With GGA-PBE, we obtain for a (110)-oriented 3C-silicon carbide surface (F-43m) (13.9-Å-thick slab passivated with hydrogen) a surface energy referenced to the bulk and molecular H2 of -0.080 J m⁻².
With revPBE, we obtain for lanthanum cuprate (Fmmm) a DOS near EF (about ±0.4 eV) of 0.234 states/eV per atom.
With HSE06@PBE, we obtain for the (010) surface of Te2GeO6 (P21/c) (13.7 Å film) a theoretical band gap Eg of 4.00 eV.
With GGA-PBE, we obtain for a (100) film of intermetallic Au3In (thickness of about 7 Å, with substitution of the outermost Au by Co) a DOS near EF (about ±0.2 eV) of 1.490 states/eV per atom, a spin polarisation near the Fermi level of -70.49 % and a largest atomic spin magnetic moment of 1.774 μ_B.
Calculations on Au_Pt (11-fold site) in diplatinum silicide (P31m) (site fraction 1/18) with MACE-MPA-0 (machine-learned potential) yield a substitutional energy of 0.76 eV.
With PBE+D3(BJ), we obtain for Bi_Sn (next to 3 S and 3 Se) in SnSSe (Cm) (x_Bi = 25%) a lattice parameter along the a axis of 13.16 Å, a b of 7.602 Å, a unit-cell parameter c of 5.914 Å, a ⟨dNN⟩ (dopant site, 6-fold coordination) of 2.790 Å and a relative variation of the volume per atom of 2.398 %.
Calculations on a sheet of 3R-MoS2 (R3m) (4 layers) with PBE+D3(BJ) (remark: doubtful) yield an ionization energy of 5.06 eV. When MoS2 (2H monolayer, P63/mmc) is measured, the ionisation energy is 6.02 eV (monolayer, UPS).
With GGA-PBE, we obtain for AlGaSb2 (P3m1) a V/N of 30.0 Å³ per atom.
Calculations on the (001) surface of Ge2Si3 (C2/m) (10.7 Å film, hydrogen-capped) with r²SCAN yield an electron affinity χ of 3.53 eV.
Calculations on SnGe4STe4 (R3m) with GGA-PBE yield an electron effective mass m* of 0.28 m₀.
Calculations on a (11-20)-oriented alpha-manganese telluride surface (P6_3/mmc) (4.2-Å-thick slab) with GGA-PBEsol (remark: not the ground state) yield a DOS near EF (about ±0.4 eV) of 0.717 states/eV per atom, a spin polarisation near the Fermi level of 6.86 % and a largest atomic spin magnetic moment of 4.024 μ_B.
Calculations on neutral V_Ta in iron(III) tantalate (P2_1/c) (36-atom supercell, referenced to the pure elements) with GGA-PBE yield a formation energy E_f of 10.86 eV.